Calculations on YBiSbO4Br (space group I4/mmm) (+0.75% (001) biaxial strain) with PBEsol (remark: without LO-TO splitting) yield a top optical phonon of 552 cm-1.
With PBEsol, we obtain for Zn4SSe2Te (space group P3m1) a density of 5.252 g/cm³, a mean distance to the nearest neighbour of 2.421 Å, a lattice constant a of 4.007 Å, a lattice constant c of 13.17 Å and a mean distance from the Zn site to its 4 nearest neighbours of 2.462 Å.
With PBE, we obtain for TaCr3Si4 (space group R3) (+3% [0001] uniaxial strain) a density of states within about 0.2 eV of the Fermi level of 0.902 states/eV per atom.
When unstrained BN (F-43m) is measured, the volume is 5.91 Å³/atom (diffraction). With GFN1-xTB (tight binding), we obtain for wurtzite BN (+2.4% [1-100] uniaxial strain) a volume of 6.0 Å³/atom.
Experiment gives unstrained LuH2 (cubic fluorite-type, Fm-3m) a = 5.033 Å (powder). Experiment gives unstrained LuH2 (fluorite, Fm-3m) a density of 9.22 g/cm³. With PBEsol, we obtain for fluorite-type LuH2 (-0.5% (111) biaxial strain) a lattice constant a of 4.950 Å, a density of 9.693 g/cm³, a mean distance to the nearest neighbour of 2.142 Å, a shortest distance from Lu to its first shell of neighbours of 2.142 Å, a longest distance from Lu to its first shell of neighbours of 2.148 Å and a strain normal to the (111) plane of 0.219 %.
Calculations on Na2BaNBr (space group P4/mmm) (+3% (110) biaxial strain) with MACE-MPA-0 (machine-learned potential) yield an energy relative to the unstrained cell of 9.147 meV/atom and a mean in-plane stress, positive in tension of 1.769 GPa.
Calculations on GeC7 (space group P-43m) with LAK yield a mean electron mass of 0.42 m_e.
With GW (G₀W₀@PBE), we obtain for ZrI4 (space group P-43m) a computed band gap of 4.19 eV.
Calculations on Mg3GaAs (space group Pm-3m) with PBEsol (remark: without LO-TO splitting) yield a top optical phonon of 415 cm-1.
In experiments on Ag3Sn (Pmmn), a = 4.78, b = 5.968, c = 5.184 Å (diffraction, on the paper's own axes). In experiments on unstrained Ag3Sn (Pmmn), the density is 9.83 g/cm³ (aged filings). With PBE, we obtain for epsilon-Ag3Sn (space group Pmmn) (-1.6% uniaxial strain along [001]) a lattice constant a of 4.906 Å, a lattice constant b of 6.148 Å, a lattice constant c of 5.136 Å, a density of 9.484 g/cm³, a mean distance to the nearest neighbour of 2.958 Å and a shortest distance from Sn to its first shell of neighbours of 2.969 Å.
Calculations on NaFeAs (space group P4/nmm) (-1.2% (001) biaxial strain) with optB88-vdW yield a volume of 17.2 Å³/atom.
Calculations on cubic Na3SbS4 (+2% strain along [111], no Poisson relaxation) with GLLB-SC yield a computed smallest direct gap of 3.563 eV.
Calculations on TiRu3O8 (space group C2/m) (-3% [001] uniaxial strain) with GFN1-xTB (tight binding) yield a volume of 10.1 Å³/atom.
With B3LYP, we obtain for Pb2STe (space group Pm) a computed smallest direct gap of 1.482 eV.
With PET-OMat-S (machine-learned potential), we obtain for PtPdGeSi (space group Pmn21) (+2% uniaxial strain along [001]) a volume of 16.1 Å³/atom.
Calculations on Sn2PbSi5 (space group Cm) with GFN1-xTB (tight binding) (remark: without LO-TO splitting) yield a top optical phonon of 437 cm-1.
Calculations on La2YAlO6 (space group Pm) with SevenNet-l3i5 (machine-learned potential) (remark: without LO-TO splitting) yield a top optical phonon of 680 cm-1.
With PBEsol, we obtain for Au3Ag5 (space group Pm) (+1% [100] uniaxial strain) a computed band gap of 0.00 eV.
With r2SCAN, we obtain for WC (space group P63mc) (+1% biaxial strain in the (0001) plane) a strain normal to the (0001) plane of -1.261 %.
Calculations on Al4N3Sb (space group P3m1) (at 2 GPa) with LAK yield a density of states within about 0.2 eV of the Fermi level of 0.126 states/eV per atom.
Experiment gives Si0.70Ge0.30 (alloy, amorphous) an optical gap of 1.5 eV (film, hydrogenated (a-Si1-xGex:H)). Calculations on Ge3Si7 (space group Cm) with PBE0@PBE yield a computed band gap of 1.64 eV.
With PET-OMAD-S (machine-learned potential), we obtain for TiSi (space group Cmmm) a volume of 14.1 Å³/atom.
Calculations on Ti3V2N5 (space group R-3m) with PET-OMAD-S (machine-learned potential) yield a lowest optical phonon at the zone centre (negative if imaginary) of 133.5 cm⁻¹.
With SevenNet-0 (machine-learned potential), we obtain for Co3V4Sn4 (space group P3m1) (remark: without LO-TO splitting) a top optical phonon of 240 cm-1.
With bond-order (force field), we obtain for CdZn3Te4 (space group P3m1) (-1.2% (0001) biaxial strain) a volume of 28.5 Å³/atom.
With GW (G₀W₀@PBEsol), we obtain for GaAlN2 (space group R-3m) a computed smallest direct gap of 4.243 eV.
With optB88-vdW, we obtain for Li2Au3H6 (space group C2/m) a density of states within about 0.4 eV of the Fermi level of 0.094 states/eV per atom.
Calculations on MnFePdNi (space group Pmmm) with r2SCAN yield a net moment of 2.07 μB/atom.
When BaTiO3 (Pm-3m) is measured, the volume is 12.86 Å³/atom (diffraction). With RPBE, we obtain for cubic perovskite BaTiO3 a volume of 13.4 Å³/atom.
Measurements on KBr (Fm-3m) find a volume of 35.94 Å³/atom (diffraction). Calculations on KBr (space group Pm-3m) with PET-MAD-S 1.6 (machine-learned potential) yield a volume of 31.6 Å³/atom.
With PBE0@PBE, we obtain for ZnSiN2 (space group P3m1) a computed band gap of 2.77 eV.
With PBE, we obtain for marcasite-type RuAs2 (space group Pnnm) (+3% (001) biaxial strain) a lowest optical phonon at the zone centre (negative if imaginary) of 118.2 cm⁻¹.